First-principles data

tetragonal silver gallium oxide (AgGaO2) (I-42d, no. 122), +2.4% uniaxial strain along [110] / hybrid DFT (HSE06) / length of lattice vector a: 5.167 Å / lattice parameter c: 8.236 Å / theoretical density: 6.333 g/cm^3 / ⟨dNN⟩: 1.981 Å / minimum first-shell coordination distance d_min of Ga: 1.846 Å / maximum first-shell Ga–neighbour separation r_max: 1.848 Å
RuGa2 (Fddd), at 3 GPa / DFT (r2SCAN) / length of lattice vector a: 4.700 Å / cell parameter along the b axis: 8.128 Å / lattice parameter c: 8.652 Å / theoretical density: 9.668 g/cm^3 / ⟨dNN⟩: 2.548 Å; vs experiment: RuGa2 (orthorhombic TiSi2 type, Fddd): a = 8.19, c = 8.712 Å (ceramic, powder XRD, on the paper's own axes)
monoclinic Mg-Hg-Rh-Ni compound MgHg3RhNi (C2/m, no. 12) / DFT (r2SCAN) / length of lattice vector a: 5.815 Å / cell parameter along the b axis: 9.148 Å / lattice parameter c: 5.261 Å / theoretical density: 10.92 g/cm^3 / ⟨dNN⟩: 2.657 Å / angle β between the conventional lattice vectors a and c: 121.1 °
monoclinic GaAlS2Se (Cm, no. 8) / DFT (r2SCAN) / length of lattice vector a: 12.43 Å / cell parameter along the b axis: 3.752 Å / lattice parameter c: 5.479 Å / theoretical density: 3.441 g/cm^3 / ⟨dNN⟩: 2.263 Å / average nearest-neighbor distance around S (CN = 2): 2.256 Å
CsCl-type IrAl / DFT (r2SCAN) / length of lattice vector a: 2.993 Å / theoretical density: 13.58 g/cm^3 / ⟨dNN⟩: 2.592 Å; vs experiment: a = 2.985 Å (B2), density = 13.709 g/cm³ (X-ray)
tetragonal Sr-Rh-Ni-Ga compound SrRhNiGa2 (I-4m2, no. 119) / DFT (r2SCAN) / length of lattice vector a: 4.157 Å / lattice parameter c: 10.79 Å / theoretical density: 6.923 g/cm^3 / ⟨dNN⟩: 2.592 Å
rhombohedral boron monoselenide (BSe) (R-3m, no. 166) / r2SCAN+rVV10 / length of lattice vector a: 3.257 Å / lattice parameter c: 21.24 Å / theoretical density: 4.584 g/cm^3 / ⟨dNN⟩: 1.888 Å / smallest separation between any boron atom and another atom: 1.682 Å
tetragonal Sc-Zr-Zn compound Sc4ZrZn (P4/mmm, no. 123) / DFT (r2SCAN) / length of lattice vector a: 3.262 Å / lattice parameter c: 12.76 Å / theoretical density: 4.114 g/cm^3 / ⟨dNN⟩: 3.024 Å / average nearest-neighbor distance around Zn (CN = 8): 2.860 Å
Mg2HgZnTe4 (Pmm2), +0.8% biaxial strain in the (100) plane / DFT (r2SCAN) / length of lattice vector a: 4.497 Å / cell parameter along the b axis: 9.143 Å / lattice parameter c: 6.446 Å / theoretical density: 5.169 g/cm^3 / ⟨dNN⟩: 2.742 Å / minimum first-shell coordination distance d_min of Mg: 2.793 Å
monoclinic molybdenum tungsten selenide (Mo2WSe6) (Cm, no. 8) / HSE06+D3 / length of lattice vector a: 5.657 Å / cell parameter along the b axis: 9.797 Å / lattice parameter c: 6.823 Å / theoretical density: 7.764 g/cm^3 / ⟨dNN⟩: 2.508 Å / angle β between the conventional lattice vectors a and c: 106.0 °
orthorhombic bismuth metasilicate (Bi2SiO5) (Cmc2_1, no. 36), -1.5% biaxial strain in the (100) plane / DFT (r2SCAN) / length of lattice vector a: 15.40 Å / cell parameter along the b axis: 5.407 Å / lattice parameter c: 5.260 Å / theoretical density: 7.974 g/cm^3 / ⟨dNN⟩: 1.893 Å / minimum first-shell coordination distance d_min of Si: 1.609 Å; vs experiment: Bi2SiO5 (Cmc21): a = 15.19, c = 5.314 Å (on the paper's own axes)
orthorhombic cesium potassium palladium chloride (CsKPdCl4) (Pmmm, no. 47), -3% biaxial strain in the (001) plane / DFT (r2SCAN) / length of lattice vector a: 4.172 Å / cell parameter along the b axis: 6.831 Å / lattice parameter c: 7.869 Å / theoretical density: 3.111 g/cm^3 / ⟨dNN⟩: 2.612 Å / minimum first-shell coordination distance d_min of Pd: 2.317 Å
MgCu2SnSSe3 (Cm) / DFT (r2SCAN) / length of lattice vector a: 8.094 Å / cell parameter along the b axis: 8.106 Å / lattice parameter c: 6.928 Å / theoretical density: 4.842 g/cm^3 / ⟨dNN⟩: 2.383 Å / angle β between the conventional lattice vectors a and c: 125.6 °
rhombohedral In5Ga2P5As2 (R3m, no. 160) / hybrid DFT (HSE06) / length of lattice vector a: 4.127 Å / lattice parameter c: 70.95 Å / theoretical density: 4.846 g/cm^3 / ⟨dNN⟩: 2.487 Å / minimum first-shell coordination distance d_min of As: 2.508 Å / maximum first-shell As–neighbour separation r_max: 2.644 Å
trigonal indium aluminum phosphide (InAl2P3) (P3m1, no. 156), at 2 GPa / DFT (r2SCAN) / length of lattice vector a: 3.936 Å / lattice parameter c: 9.668 Å / theoretical density: 3.350 g/cm^3 / ⟨dNN⟩: 2.373 Å / minimum first-shell coordination distance d_min of P: 2.334 Å / maximum first-shell P–neighbour separation r_max: 2.532 Å
NaGaAs (C2/m), at 1.5 GPa / hybrid DFT (HSE06) / length of lattice vector a: 9.691 Å / cell parameter along the b axis: 3.965 Å / lattice parameter c: 7.148 Å / theoretical density: 4.117 g/cm^3 / ⟨dNN⟩: 2.634 Å / minimum first-shell coordination distance d_min of Na: 2.896 Å
monoclinic SnPtS3Se (Cm, no. 8) / r2SCAN+D3(BJ) / length of lattice vector a: 13.15 Å / cell parameter along the b axis: 3.635 Å / lattice parameter c: 6.288 Å / theoretical density: 6.108 g/cm^3 / ⟨dNN⟩: 2.449 Å / angle β between the conventional lattice vectors a and c: 117.8 °
trigonal scandium copper selenide (ScCuSe2) (P-3m1, no. 164) / hybrid DFT (HSE06) / length of lattice vector a: 3.816 Å / lattice parameter c: 6.186 Å / theoretical density: 5.670 g/cm^3 / ⟨dNN⟩: 2.683 Å; vs experiment: ScCuSe2 (trigonal, P-3): density = 5.39 g/cm³ (X-ray)
tetragonal BaAcO2I (I4mm, no. 107) / DFT (r2SCAN) / length of lattice vector a: 4.360 Å / lattice parameter c: 14.43 Å / theoretical density: 6.334 g/cm^3 / ⟨dNN⟩: 2.744 Å / average nearest-neighbor distance around I (CN = 22): 4.185 Å
hexagonal Mg-La-Zn compound MgLaZn (P-62m, no. 189) / DFT (PBEsol) / length of lattice vector a: 7.351 Å / lattice parameter c: 4.659 Å / theoretical density: 5.224 g/cm^3 / ⟨dNN⟩: 2.946 Å
trigonal ordered Ga0.5Al1.5NP (P3m1, no. 156), +4.5% biaxial strain in the (0001) plane / DFT (r2SCAN) / length of lattice vector a: 3.661 Å / lattice parameter c: 11.19 Å / theoretical density: 3.077 g/cm^3 / ⟨dNN⟩: 2.080 Å / minimum first-shell coordination distance d_min of Ga: 1.908 Å / maximum first-shell Ga–neighbour separation r_max: 2.160 Å
Al3NP2 (P3m1), at 10 GPa / hybrid DFT (HSE06) / length of lattice vector a: 3.496 Å / lattice parameter c: 8.791 Å / theoretical density: 2.800 g/cm^3 / ⟨dNN⟩: 2.079 Å / minimum first-shell coordination distance d_min of P: 2.226 Å / maximum first-shell P–neighbour separation r_max: 2.283 Å
orthorhombic magnesium orthosilicate (Mg2SiO4) (Cmc2_1, no. 36), at 5 GPa / DFT (r2SCAN) / length of lattice vector a: 2.743 Å / cell parameter along the b axis: 9.287 Å / lattice parameter c: 9.296 Å / theoretical density: 3.946 g/cm^3 / ⟨dNN⟩: 1.834 Å; vs experiment: Mg2SiO4 (Pnma) at ambient pressure: density = 3.222 g/cm³ (300 K)
rhombohedral ordered In0.25Al0.75P0.5Sb0.5 (R3m, no. 160), +0.5% biaxial strain in the (0001) plane / hybrid DFT (HSE06) / length of lattice vector a: 4.214 Å / lattice parameter c: 40.91 Å / theoretical density: 3.969 g/cm^3 / ⟨dNN⟩: 2.486 Å / minimum first-shell coordination distance d_min of Al: 2.359 Å / maximum first-shell Al–neighbour separation r_max: 2.655 Å
VSCl (C2/m) / rVV10 / length of lattice vector a: 12.08 Å / cell parameter along the b axis: 3.272 Å / lattice parameter c: 5.822 Å / theoretical density: 3.456 g/cm^3 / ⟨dNN⟩: 2.369 Å / angle β between the conventional lattice vectors a and c: 98.46 °
orthorhombic Ag3H2F (Immm, no. 71), at 1.5 GPa / DFT (r2SCAN) / length of lattice vector a: 2.943 Å / cell parameter along the b axis: 5.098 Å / lattice parameter c: 9.477 Å / theoretical density: 8.048 g/cm^3 / ⟨dNN⟩: 2.053 Å / mean Ag-site bond distance (CN = 6): 2.306 Å
orthorhombic Ba-Ca-Au-Ag compound BaCaAuAg (Amm2, no. 38) / DFT (r2SCAN) / length of lattice vector a: 4.697 Å / cell parameter along the b axis: 4.358 Å / lattice parameter c: 11.92 Å / theoretical density: 6.565 g/cm^3 / ⟨dNN⟩: 3.069 Å
monoclinic rubidium strontium cadmium sulfide (Rb2SrCd2S4) (C2/m, no. 12), -2% biaxial strain in the (001) plane / DFT (r2SCAN) / length of lattice vector a: 15.91 Å / cell parameter along the b axis: 4.181 Å / lattice parameter c: 8.058 Å / theoretical density: 4.011 g/cm^3 / ⟨dNN⟩: 2.761 Å / minimum first-shell coordination distance d_min of Rb: 3.432 Å
trigonal ordered Mg0.5Cd0.5S0.5Se0.5 (P3m1, no. 156), -0.5% biaxial strain in the (0001) plane / DFT (r2SCAN) / length of lattice vector a: 4.152 Å / lattice parameter c: 6.846 Å / theoretical density: 4.025 g/cm^3 / ⟨dNN⟩: 2.526 Å / minimum first-shell coordination distance d_min of Se: 2.577 Å / maximum first-shell Se–neighbour separation r_max: 2.615 Å
hexagonal Mg-Zn compound Mg5Zn (P-62m, no. 189) / DFT (r2SCAN) / length of lattice vector a: 5.374 Å / lattice parameter c: 4.959 Å / theoretical density: 2.502 g/cm^3 / ⟨dNN⟩: 3.025 Å
triclinic NaAlSnTeSe3 (P1, no. 1), at 4 GPa / DFT (r2SCAN) / length of lattice vector a: 6.436 Å / cell parameter along the b axis: 6.335 Å / lattice parameter c: 6.672 Å / theoretical density: 4.700 g/cm^3 / ⟨dNN⟩: 2.489 Å / minimum first-shell coordination distance d_min of Sn: 2.512 Å
wurtzite cadmium selenide (P6_3mc, no. 186), at 6 GPa / DFT (r2SCAN) / length of lattice vector a: 4.205 Å / lattice parameter c: 6.883 Å / theoretical density: 6.030 g/cm^3 / ⟨dNN⟩: 2.577 Å / minimum first-shell coordination distance d_min of Cd: 2.577 Å / maximum first-shell Cd–neighbour separation r_max: 2.579 Å; vs experiment: CdSe (hexagonal, P63mc) at ambient pressure: density = 5.672 g/cm³ (single crystal); CdSe (wurtzite, P63mc) at ambient pressure: a = 4.299, c = 7.011 Å